Computed values

We ran PBEsol ΔSCF on r2SCAN+rVV10 geometries on a Si atom (in H5O3Si2; bonded to 3 H and Si) of the adsorbed product of the step O-SiH2(SiH3)* + O3 → O-SiH(SiH3)(OOOH)* (earlier: Si3H8 binds at O-H and loses SiH3 as SiH4) on α-cristobalite SiO2(101) surface with 4.9 single silanol groups per nm² (0.61 nm⁻² coverage) (remark: its lab check passed, but had no case like this; the product may have lower forms) and found that its core-level Si 2p3/2 binding energy (from the vacuum level of the adsorbate-free surface, calibrated to one measured line) is 105.98 eV and its core-level Si 2p3/2 binding-energy shift (relative to the substrate's own line) is -2.42 eV.
When VAl3 [I4/mmm] (D0₂₂, ideal shear in the (001)[010] system, relaxed (other stresses zero)) is calculated with DFT-r2SCAN (remark: not checked against measurements; approximate; only a few wavevectors were tested), the true stress at the first instability (by a soft phonon) is 18.7 GPa and the engineering shear strain at the first instability is 21.1 %.
We ran r2SCAN molecular dynamics on one impact of a neutral 25 eV H atom on bare Mo(110) (incident along the normal, on a line that passes 0.87 Å from Mo at the top and 0.84 Å from Mo 2.1 Å below the top, slab at 0 K, depths below the host's highest atom, negative above it) (remark: the slab is thin for this impact; one trajectory, not a mean; leaves out the loss to the electrons, which may be larger) and found that its depth of the projectile (at 5.6 fs) is 0.72 Å, its depth of the projectile (at 6.5 fs) is 1.16 Å, its depth of the projectile (at 17.6 fs) is 6.22 Å, its depth of the projectile (at 30.5 fs) is 2.83 Å, its depth of the projectile (at 43.9 fs) is 6.33 Å and its depth of the projectile (at 56 fs) is 10.07 Å.
We ran DFT-r2SCAN on a single O vacancy near where Al2O3 meets the As-terminated (001) face of In0.5Ga0.5As (in amorphous Al2O3, 5.2 Å from interface 1, where the upper (001) face of In0.5Ga0.5As, terminated by As, meets Al2O3, with 3 bonds to Al) (remark: one site in one model; shallow levels aren't counted; a lower structure may be missing) and found that its stable charge across the gap of In0.5Ga0.5As is 2 e.
When a surface Hf atom (bonded to 4 O, and to Cl of the adsorbate; 0.9 Å below the adsorbate-free surface's top heavy atom) beside intact adsorbed SiMe3Cl on clean monoclinic HfO2(001) slab (0.95 nm⁻² coverage) is calculated with r2SCAN on r2SCAN+rVV10 geometries (remark: the surface is metastable, as it has a lower form; at best metastable, as a reacted form is lower; a bond of the surface opens), the Bader charge of Hf (ground state) is 2.51 e and the Bader charge of Hf (with the core hole, counting its charge) is 2.65 e.
When an O atom (neighbours Zn at 1.91 Å (which has 4 O), Zn at 1.97 Å (4 O), In at 2.20 Å (4 O), In at 2.33 Å (4 O); 2.63 Å from the defect) at an O vacancy with one H 2.5 Å away (charge -1; as H on metal; the missing O was bonded to 3 In and 1 Zn; the metals nearest to the vacant site are In at 1.6 Å, In at 1.8 Å, Zn at 2.7 Å, In at 2.7 Å and In at 3.3 Å) in amorphous In-Ga-Zn oxide (In:Ga:Zn = 5:1:3) is calculated with LAK on r2SCAN geometries (remark: such values missed their lab check; a learned potential made the glass; metals trap two of the electrons, and in HSE06 such forms are almost never as stable as charge +1), the quadrupole coupling C_Q of ¹⁷O is 2.70 MHz and the field-gradient asymmetry η is 0.63.
Experimentally, IrSi (Pnma) has a = 5.546 Å (powder, on the paper's own axes). We ran DFT-r2SCAN on IrSi [Pnma] (axes b < a < c) and found that its lattice constant a is 5.540 Å, its lattice constant b is 3.259 Å and its lattice constant c is 6.265 Å.
When the Pt interstitial (Pt_i) in cubic BAs (using elemental reference phases for the atomic chemical potentials) is calculated with r2SCAN with HSE06 band edges (remark: a lower state may be missing; not checked against measurements), the formation energy with Fermi level in mid gap is 5.47 eV and the most stable charge with Fermi level in mid gap is 0.00 e.
We ran LAK on r2SCAN geometries on F-43m AlP with [Mg_Al] = 1.5×10²¹ cm⁻³ (6.25% of Al sites) (periodic charge-neutral doping, pristine r2SCAN lattice constants, SOC not included) (remark: not checked against measurements) and found that its shift on doping of the lowest level into which the valence band edge splits is -0.503 eV, its spectral weight of the lowest level into which the valence band edge splits is 10 %, its shift on doping of the second-lowest level into which the valence band edge splits is 0.129 eV and its spectral weight of the second-lowest level into which the valence band edge splits is 89 %.
When the coherent twin boundary on (111) in CdSe [F-43m] (a rotation twin) is calculated with DFT-r2SCAN (remark: not checked against measurements), the fault energy is -0.6 mJ/m² and the fault energy before relaxation is -0.6 mJ/m².
When the reactant complex of the gas-phase ligand exchange Ru(CH2CHCH2)2(cod) + AlCl3 → Ru(CH2CHCH2)(cod)Cl + Al(CH2CHCH2)Cl2 (singlet; cod: 1,5-cyclooctadiene) is calculated with ωB97X-D3(BJ), the Al-C distance (bond that the reaction forms) is 2.20 Å and the Al-C Mayer bond order (bond that the reaction forms) is 0.59.
We ran TASK on a Ga vacancy near the interface of SiO2 on GaN(1-100) (6.3 Å into the GaN from interface 1, at a site bonded to 4 N) (remark: one site in one model; a metastable level in HSE06; a broken-symmetry spin state; the same calculation in HSE06 missed its lab check) and found that its transition level above valence band of GaN (+1/0) is 0.07 eV.
When a Cr atom occupying a Hf lattice site (CrHf) in ordered Hf0.5Zr0.5O2 [Pc] (polar orthorhombic phase, Hf and Zr in alternate (001) planes, charge -2, spin 2, about C1 symmetry, nucleus: Cr with 5 O at 2.05 to 2.28 Å, part of the defect and with the most spin) is calculated with DD-PBE0 on HSE06 geometries, the net spin on the atom (in its Voronoi cell) is 3.711 electrons.
We ran PBEsol on rescaled r2SCAN geometries on a self-supporting film (orientation (110), thickness 1.88 nm) of PtAl2 [Fm-3m] (thickness of 9 atomic planes) (remark: not checked against measurements) and found that its excess energy over the bulk crystal (0 K) is 0.173 eV/atom and its excess energy per nominal surface area (0 K) is 1.52 J/m².
When the surface reaction SiHF2_ads → SiF2_ads + H_ads on Ti5Si3(0001), Si/Ti termination is calculated with harmonic transition-state theory on rev-vdW-DF2 (remark: this method missed its lab check on barriers; the program warned about an electronic state), the log10 of the forward rate constant in s⁻¹ (200 °C) is 9.8, the log10 of the forward rate constant in s⁻¹ (300 °C) is 10.3, the log10 of the forward rate constant in s⁻¹ (400 °C) is 10.7 and the log10 of the backward rate constant in s⁻¹ (300 °C, per site at unit coverages) is 3.4.
When a superlattice of alternating (111) layers of perovskite CaTiO3 and CaZrO3 (P21/c symmetry, 3/1 cation layers per period, zero-stress geometry, a ≤ b ≤ c in pseudocubic notation, single-domain state at constant strain and 0 K) is calculated with DFT-PBEsol (remark: the same calculation in r2SCAN+rVV10 missed its lab check; r2SCAN+rVV10 overestimates undoped CaTiO3's permittivity), the mean static permittivity is 167, the static permittivity normal to the layers is 135, the static permittivity along a is 153, the static permittivity along b is 173 and the static permittivity along c is 173.
We ran r2SCAN+rVV10 on the ligand transfer F* + Hhfac → hfac* + HF, which hands hfac to the added Zn atom (originally bonded to 5 F) on ZnF2(110) with an extra ZnF2 formula unit (1.65 nm² slab cell) and found that its zero-point correction to the activation barrier (from the adsorbed state) is -0.06 eV, its zero-point correction to the transition-state energy (relative to the separated reactants) is -0.07 eV, its zero-point correction to the adsorption energy before reaction is 0 eV and its zero-point correction to the reaction energy (from the separated reactants to the separated products) is -0.11 eV.
When the transition state of the gas-phase abstraction ScCp2Cl + H → ScCp2 + HCl (doublet path) is calculated with ωB97X-D3(BJ), the Sc-Cl distance (breaking bond) is 2.81 Å, the Sc-Cl Mayer bond order (breaking bond) is 0.28, the H-Cl distance (forming bond) is 1.29 Å and the H-Cl Mayer bond order (forming bond) is 0.92.
We ran optB88-vdW//rev-vdW-DF2 on CH3* on Rh(211) at a CH3 precoverage of 7.5 nm⁻² (slab cell with a surface area of 1.07 nm²) (remark: the same calculation in rev-vdW-DF2 missed its lab check on clean surfaces) and found that its adsorption energy (negative if bound) is -1.23 eV and its change in adsorption energy from the clean surface (positive if weaker) is 1.11 eV.
We ran RPBE on r2SCAN geometries on a Hf atom occupying a Rh lattice site (HfRh) in RhSi [Pnma] (rich limits from the elemental reference phases or the onset of spontaneous vacancy formation, neglecting secondary compound phases) (remark: not checked against measurements; may not be converged with the cell's size) and found that its solution energy (Rh-rich, Hf from bulk Hf) is 1.46 eV and its solution energy (Si-rich, Hf from bulk Hf) is -0.12 eV.
We ran DFT-HSE06 on interstitial O near the interfaces of the Si(001)/SiO2/ZrO2 stack (SiO2 on the top face of Si(001), in the amorphous SiO2 0.9 Å from interface 1, 2-fold Si-coordinated at charge +1, 2-fold at charge -2) (remark: one site in one model; its rebonding leaves an atom further out short of a bond; the defect moves or rebonds away from this site) and found that its net spin moment (charge state 0) is 0.00 μB, its length of the O atom's shortest bond, to Si (charge state 0) is 1.627 Å, its intrinsic atomic orbital (IAO) charge of the O atom (charge state 0) is -0.92 e and its largest Hirshfeld spin of one atom, on Si (charge state 0) is -0.17 μB.
We ran HSE06 ΔSCF on r2SCAN+rVV10 geometries on an N atom (in C8H24N4Ta; bonded to 2 C and Ta; N-C 1.45 Å, N-Ta 2.00 Å; one of 2 alike) of reacted Ta(NMe2)5 (split into C8H24FN4Ta (with F from the slab, with no bond to the surface) and C2H6N (on Si)) on 2×1-reconstructed Si(100) slab with both atoms of every dimer singly F-terminated (0.85 nm⁻² coverage) (remark: not checked against measurements; other products may be lower) and found that its core-level N 1s binding-energy shift (relative to N bonded to 2 C and Ta in gaseous Ta(NMe2)5, a mean over 5 such atoms) is 0.79 eV.
When a shorted capacitor of wurtzite Al0.67Sc0.33N (0001) between Mo(110) electrodes (8 cation planes thick, ordered alloy with zigzag chains of the rarer cation, bcc Mo strained to fit the film, single domain, with 1/3 O added for each outermost cation at its top interface, polarized toward the top interface) is calculated with r2SCAN+rVV10 (remark: not checked against measurements), the mean out-of-plane polar cation-anion offset in the bulk is 0.50 Å.
When an O atom (bonded to 2 In and 2 Ga at 1.94 to 2.23 Å) in amorphous In-Ga-O with In:Ga = 2:1 (quenched structure 5, no defects) is calculated with DFT-r2SCAN (remark: such values missed their lab check; a learned potential made the glass), the quadrupole coupling C_Q of ¹⁷O is -2.62 MHz and the field-gradient asymmetry η is 0.75.
When a pair made of a Ga-on-As antisite defect and the Li interstitial (Ga_As–Li_i) in zinc-blende GaAs [F-43m] (charge 0, Cs but nearly C3v symmetry, local vibrational mode: the highest of 4, mainly a stretch of Ga-Li) is calculated with DFT-r2SCAN (remark: a nearby empty level may soften the modes too much), the harmonic wavenumber is 398 cm-1, the harmonic wavenumber (64-site cell, one k-point) is 405 cm-1 and the harmonic wavenumber (⁶Li in place of ⁷Li at the defect's Li) is 426 cm-1.
We ran DFT-r2SCAN on an O atom (bonded to 1 In and 2 Ga; 3.00 Å from the defect) at an O vacancy holding one H (charge -1; as H on metal; the missing O was bonded to 1 In, 1 Ga and 1 Zn; nearest metals Ga at 1.6 Å, In at 1.9 Å, Zn at 1.9 Å, Ga at 3.2 Å and In at 3.5 Å) in InGaZnO4 quenched into the amorphous state at 3 K ps⁻¹ (remark: such values missed their lab check; a learned potential made the glass; metals trap two of the electrons, and in HSE06 such forms are almost never as stable as charge +1; includes a lasting rearrangement of the glass) and found that its quadrupole coupling C_Q of ¹⁷O is 5.42 MHz and its field-gradient asymmetry η is 0.79.
We ran PBEsol with a finer k-mesh on r2SCAN+rVV10 geometries on an MFM capacitor at 0 V (ferroelectric: tetragonal P4mm PbZr0.5Ti0.5O3 (001), both electrodes: Ir (001)) (film of 17 cation planes with (Zr,Ti)O2 termination, ordered alloy, fcc Ir strained to match the film, sharp interfaces with a single domain) (remark: the same calculation in r2SCAN+rVV10 missed its lab check; carriers spilled into the film in r2SCAN+rVV10, so barriers and fields reflect a pinned band edge, not the interface; includes any change in the interface's bonding) and found that its change in the electron barrier on polarization switching (pointing away from the electrode minus toward it) is 1.05 eV.
When the reaction O-H* + LaCp3 → O-La(C5H5)2* + CpH (first ligand exchange) on α-Al2O3(0001) bearing 15.3 bridging OH per nm² (hydroxylated) (A_cell = 1.37 nm²) is calculated with r2SCAN+rVV10, the length of the new La-O bond in the product is 2.67 Å.
We ran DFT-r2SCAN on a pair made of a B atom occupying a Ga lattice site and a N self-interstitial (B_Ga–N_i) in wurtzite GaN (charge -1, Cs symmetry, local vibrational mode: the 10th highest of 10, in a phonon gap) (remark: its lab check passed, but had no case like this) and found that its harmonic wavenumber is 369 cm-1, its harmonic wavenumber (¹⁰B in place of ¹¹B at the defect's B) is 370 cm-1 and its harmonic wavenumber (¹⁵N in place of ¹⁴N at the defect's N) is 367 cm-1.
When a ZrSSe (Se-Zr-S from the bottom) on SnSe2 bilayer in AbC BcA stacking (site order bottom to top, uppercase = anion, coherently strained layers) is calculated with DFT (LDA) (remark: not checked against measurements), the valence band maximum relative to the vacuum above is -5.796 eV and the conduction band minimum relative to the vacuum above is -5.398 eV.
We ran ωB97M-V/SMD//B3LYP-D4 on Sc-N bond breaking by OH⁻(aq) in ScN modeled as a ScCl2(H2O)-NHSc(OH)2(H2O) cluster (extra explicit H2O: 3, etchant: 1 mol/L, reaction type: hydrolysis) (remark: this method missed its lab check; the metal has fewer neighbors than in many solids, so may react far more easily than its film; the metal may hold too few waters; ωB97M-V's barriers on metals are below measured ones; forms with a further bridge, which can be much lower, were left out) and found that its gas-phase electronic part of the Gibbs energy barrier at 25 °C is 130.9 kJ/mol, its continuum solvation part of the Gibbs energy barrier at 25 °C is -65.3 kJ/mol, its zero-point part of the Gibbs energy barrier at 25 °C is -10.5 kJ/mol, its thermal enthalpy part of the Gibbs energy barrier at 25 °C is 0.2 kJ/mol and its entropic (-TΔS) part of the Gibbs energy barrier at 25 °C is -1.2 kJ/mol.
When the reaction Al-N + HCl → Al-Cl + H-N of one molecule with one Al-N bond in vitreous Al3O3N (local environment of one typical 1.89 Å bond: 2 O and 2 N around the attacked Al, 4 Al around the leaving N, whose remaining bonds make 95°, 105° and 127° with that bond) is calculated with rev-vdW-DF2 on r2SCAN+rVV10 geometries (remark: the same calculation in r2SCAN+rVV10 missed its lab check on reaction energies; a learned potential made the glass; other bonds change too; the search is unsure in glasses with a metal; the molecule falls apart with no barrier), the reaction energy (from the free gas and the empty glass, negative if favourable) is 2.13 eV.